AlAuS$_{2}$ in P2/c, ε = +2.25% along [001], all other strain components zero | N12 | strain energy 3.386 meV atom⁻¹ | uniaxial normal stress (compression negative) 2.905 GPa
LaTaO4 in Cmc21, +2% uniaxial strain along [010], other dimensions held | PBEsol | softest optical mode frequency at q = 0 (negative if unstable) 55.86 cm-1 | average ε$_{∞}$ 5.122 | direction-averaged n(0) 2.263; vs measured: unstrained LaTaO4 (monoclinic P21/c): electronic permittivity = 4.63 (ceramic, 300 K, infrared reflectivity fit)
AsSe$_{2}$Y$_{3}$ in C2/m | r²SCAN | density of states N(E) averaged over approximately E$_{F}$ ± 0.4 eV 0.404 states/eV per atom | highest Gamma-point phonon wavenumber of the calculated cell 215.4 cm-1
MgTi$_{2}$ in I4/mmm | HISS | softest optical mode frequency at q = 0 (negative if unstable) 153.7 cm-1